Formula & Space group & Case & Method & Remark & Electron work function [eV] & experiment \\
\hline
AgTi₂ (001) surface & I4/mmm & 5.9 Å film & r2SCAN & - & 4.08 & - \\
3R-MoSSe & - & ultrathin sheet, 4 layers & LDA & doubtful & 3.84 & - \\
PbGe (110) surface & F4̄3m & 11.4 Å film & PBEsol+D3 & - & 4.36 & - \\
ordered W₀.₅Mo₀.₅ (010) surface & Imma & 4.4 Å film & LDA & - & 4.46 & - \\
Mo₂WNbS₈ & Cm & ultrathin sheet, 2 layers & rev-vdW-DF2 & - & 5.94 & - \\
IrSn2 & Fm-3m & (110) surface, 9.0 Å film & PBEsol & - & 4.66 & - \\
ZrSSe & - & neutral missing Se atom (site 2 of 3) in a sheet, 24-atom cell & PBE & - & 4.94 & - \\
VTa₅C₆ (100) surface & C2/m & 6.6 Å film & PBEsol & - & 3.50 & - \\
Co (cobalt) & - & thin (110)-oriented layer, about 8 Å thick, with Ir for the outermost Co & PBE & - & 5.13 & - \\
C14 Mg₂Sr (101̄0) surface & P6₃/mmc & 16.7 Å film & PBE & - & 2.81 & - \\
ReSTe & P6₃mc & ultrathin sheet, 1 layer & PBE & doubtful & 3.70 & - \\
ordered WGe₀.₅Si₁.₅ (010) surface & Amm2 & 4.6 Å film & PBE & - & 4.63 & - \\
MoTe2 & P21/m & sheet, 1 layer & r2SCAN+rVV10 & - & 4.70 & MoTe2 (1T' (monoclinic), P21/m): work function = 4.5 eV (film, UPS) \\
rocksalt hafnium nitride (001) surface & - & 9.0 Å film & BLYP & - & 1.51 & HfN (Fm-3m): work function = 3.7 eV \\
ordered Hf₀.₅Zr₀.₅ & - & thin (112̄0)-oriented layer, about 8 Å thick, with Al for the outermost Hf & LDA & - & 3.71 & - \\
NiAl & - & (110) film, about 14 Å thick, with Mg for the outermost Al & PBE & - & 4.02 & - \\
rutile vanadium dioxide (100) surface & P4₂/mnm & 9.1 Å film & PBEsol & doubtful & 5.70 & VO2 (P21/c): work function = 4.81 eV \\
ordered W₀.₂₅Mo₀.₇₅ (0001) surface & R3̄m & 4.6 Å film & PBEsol & - & 3.99 & - \\
SnCu₃ (100) surface & Pmmn & 8.7 Å film & LDA & - & 4.74 & - \\
bcc molybdenum (110) surface & - & 8.8 Å film & LDA & - & 4.92 & work function = 4.95 eV ((110) face) \\
SnCuNi₂ (100) surface & Ama2 & 4.2 Å film & r2SCAN & - & 4.65 & - \\
rocksalt tin arsenide (001) surface & - & 14.3 Å film & PBEsol & - & 4.33 & - \\
In₄Ba (100) surface & I4/mmm & 7.4 Å film & PBEsol & - & 3.85 & - \\
AlB2-type zirconium diboride (112̄0) surface & P6/mmm & 9.4 Å film & LDA & - & 4.17 & ZrB2 (P6/mmm): work function = 3.6 eV (thermionic emission) \\
AuPd (001) surface & P2/m & 11.5 Å film & PBEsol & - & 5.43 & - \\
CoPdSi2 & P21 & (100) surface, 9.2 Å film & PBE & - & 4.61 & - \\
InPd₂Sb & - & thin (100)-oriented layer, about 8 Å thick (on the ordered crystal's own axes), with Au for the outermost In & PBE & - & 4.89 & - \\
ZrHf₂CN₂ (010) surface & Imm2 & 9.1 Å film & PBEsol & - & 2.57 & - \\
Bi₂MnTe₄ & - & Sn at the Bi position in a sheet, 12.5% Sn & HSE06 & doubtful & 5.29 & - \\
TiNbSi2 & Cmmm & (010) surface, 9.0 Å film & WC & - & 3.60 & - \\
CuNiCoRu (100) surface & I4̄m2 & 5.3 Å film & PBEsol & - & 5.05 & - \\
PdPtSi₂ (100) surface & Pmn2₁ & 5.3 Å film & PBEsol & - & 4.75 & - \\